Calculated properties

PBE run on Nb2V2CN3 [Cm], uniaxial strain ε = -2% along [001] finished: density of states within about 0.2 eV of the Fermi level = 0.464 states/eV per atom, energy relative to the unstrained cell = 4.762 meV/atom, uniaxial stress, positive in tension = -7.666 GPa
optB88-vdW run on β-HgS [F-43m], on the lattice of CdS finished: bulk modulus = 63 GPa [measured: HgS (P3221): bulk modulus = 19.4 GPa (powder, high-pressure X-ray diffraction to 20 GPa)]
PBEsol run on 3R-CuAlO2 (remark: without LO-TO splitting) finished: highest zone-center phonon = 753 cm-1 [measured: highest zone-centre phonon = 767 cm⁻¹ (delafossite, powder, Raman spectroscopy)]
HSE06 run on MgS [P6_3mc] finished: calculated smallest direct gap = 4.563 eV